Computed values

Formula & Symmetry & System & Functional & net spin moment [μB/atom] & lab value \\
\hline
Pt$_{2}$VSSe$_{5}$ & P3m1 & - & rVV10+SOC & 0.14 & - \\
Mo$_{2}$CuZnO$_{8}$ & P$\bar{1}$ & at a pressure of 16 GPa & PBEsol+SOC & 0.08 & - \\
Mn2Cl2BrI & R3m & +1% uniaxial strain along [0001], other dimensions held & r2SCAN+rVV10 & 1.67 & - \\
PbCo$_{2}$Mn & Fm$\bar{3}$m & -1.5% axial strain in the [001] direction & DFT-LDA & 1.26 & - \\
NiSbO2 & C2221 & spins ferromagnetic & v2-sregTM & 0.26 & - \\
Mn3FePd4 & P2/m & +0.5% biaxial strain in the (001) plane & GGA-PBEsol & 2.03 & - \\
MnCuTl$_{2}$Cl$_{6}$ & C2/m & parallel magnetic moments & r²SCAN & 0.40 & - \\
D022 Pt$_{3}$V & I4/mmm & (100) in-plane biaxial strain of +1.5%, no out-of-plane cell relaxation & r²SCAN & 0.27 & unstrained Pt3V (I4/mmm): saturation moment per atom = 0.025 μB (4.2 K, high-field magnetization to 150 kOe) \\
CoCaOS & Cmc2$_{1}$ & - & GGA-PBEsol & 0.00 & - \\
AlMn$_{3}$Ti$_{2}$ & Cmmm & - & GGA-PBEsol & 0.58 & - \\
FeZrH & Pmma & - & rVV10 & 0.33 & - \\
IrRuNb$_{2}$O$_{8}$ & Imm2 & under biaxial strain of +0.5% in the (001) plane & GGA-PBEsol & 0.07 & - \\
Pd$_{5}$Mn$_{3}$ & P2/m & - & BEEF-vdW & 0.00 & - \\
Pd$_{3}$Cr & I4/mmm & at a pressure of 5 GPa & GGA-PBEsol & 0.63 & - \\
Al$_{2}$Co$_{4}$MnCr & P4/mmm & - & GGA-PBEsol & 0.88 & - \\
URh2Si2 & P4/nmm & - & PBEsol+SOC & 0.17 & - \\
NbCo2 & P63/mmc & -1% uniaxial strain along [0001] & GGA-PBEsol & 0.27 & - \\
MoBaSe$_{3}$ & P6$_{3}$/mmc & at a pressure of 2 GPa & GGA-PBEsol & 0.25 & - \\
NiSr$_{3}$N$_{2}$O & P4/mmm & under biaxial strain of +1.5% in the (001) plane & M06-SX & 0.00 & - \\
Ta2CrMn3 & R-3m & spins parallel & DFT-LDA & 0.00 & - \\
tetragonal Rb$_2$MoOCl$_5$ & I4mm & +1% biaxial strain in the (110) plane & mBJ & 0.11 & - \\
L12 GaFe$_{3}$ & - & - & r²SCAN & 1.82 & - \\
AgFeSnSe4 & Imma & +2% biaxial strain in the (001) plane & HSE & 0.14 & - \\
CdNi$_{2}$Sc & Fm$\bar{3}$m & same cell size and shape as ScPd$_{2}$Cd & revTPSS & 0.00 & - \\